DFT results

AlSn [P-6m2, hexagonal], -3% uniaxial strain along [0001]; r2SCAN; volume 24.3 Å³/atom
Na3Mn2F7 [I4/mmm, tetragonal]; PBE+U; volume 14.9 Å³/atom
SnGeSi2O8 [Immm, orthorhombic], at 9 GPa; rigid-ion Morse (force field); volume 9.2 Å³/atom
matlockite-type LaOCl; LAK; volume 20.2 Å³/atom; vs measured: volume 19.46 Å³/atom (diffraction)
Zr2Ti2CoPt [C2/m], -2% biaxial strain in the (100) plane; PBEsol; volume 16.2 Å³/atom
Al3PAs2 [Imm2], at 3 GPa; GFN1-xTB (tight binding); volume 20.7 Å³/atom
Mg3Cd3Sb4 [P-42m, tetragonal]; PBEsol; volume 29.4 Å³/atom
SnSiGe2 [P3m1, trigonal]; PET-OMAD-S (machine-learned potential); volume 24.7 Å³/atom
Hf3Cu4Ge2 [P-62m, hexagonal]; r2SCAN; volume 15.3 Å³/atom
TiWO5 [Pmm2, orthorhombic]; PBE; volume 13.5 Å³/atom
SiO2 [Imma, orthorhombic], +1.6% biaxial strain in the (100) plane; CHGNet 0.3.0 (machine-learned potential); volume 19.4 Å³/atom; vs measured: unstrained SiO2 (P3221): volume 12.55 Å³/atom (diffraction)
Ag2Ni3Sn2 [Cm, monoclinic]; PBEsol; volume 16.2 Å³/atom
stannite-type CuZn2GaS4, +0.75% uniaxial strain along [001]; LDA; volume 18.3 Å³/atom; vs measured: unstrained CuZn2GaS4 (I-42m): volume 19.03 Å³/atom (299 K, diffraction)
Ga6AlP2As5 [R3m, rhombohedral], -2% uniaxial strain along [0001]; SevenNet-0 (machine-learned potential); volume 22.7 Å³/atom
CrSe2 [P-3m1], +1.5% biaxial strain in the (0001) plane; LDA; volume 19.0 Å³/atom
ScTaGe4 [F222], +0.8% uniaxial strain along [100]; PBE; volume 17.3 Å³/atom
Hg4S3Te [I-42m, tetragonal], +2.4% biaxial strain in the (001) plane; PBE; volume 30.0 Å³/atom
MgSnN2 [R3m], +2% biaxial strain in the (11-20) plane; LDA; volume 14.4 Å³/atom
SrAg2ZrS4 [Cmm2, orthorhombic]; r2SCAN; volume 22.2 Å³/atom
Mg3Sb2 [Pn-3m, cubic]; PET-OMat-S (machine-learned potential); volume 29.8 Å³/atom; vs measured: Mg3Sb2 (P-3m1): volume 26.18 Å³/atom (diffraction)
ZrCl4 [P2/c, monoclinic]; LDA; volume 24.4 Å³/atom; vs measured: volume 27.82 Å³/atom (diffraction)
YCrB3C [Pbam, orthorhombic]; PBE; volume 9.3 Å³/atom
α-Ti [P6_3/mmc, hexagonal], +2.4% biaxial strain in the (0001) plane; PBE; volume 17.9 Å³/atom; vs measured: unstrained Ti (P63/mmc): volume 17.64 Å³/atom (diffraction)
InTe [P-6m2, hexagonal], +0.75% biaxial strain in the (0001) plane; PET-OMat-S+D3(BJ) (machine-learned potential); volume 35.6 Å³/atom; vs measured: unstrained InTe (Fm-3m): volume 29.22 Å³/atom (diffraction)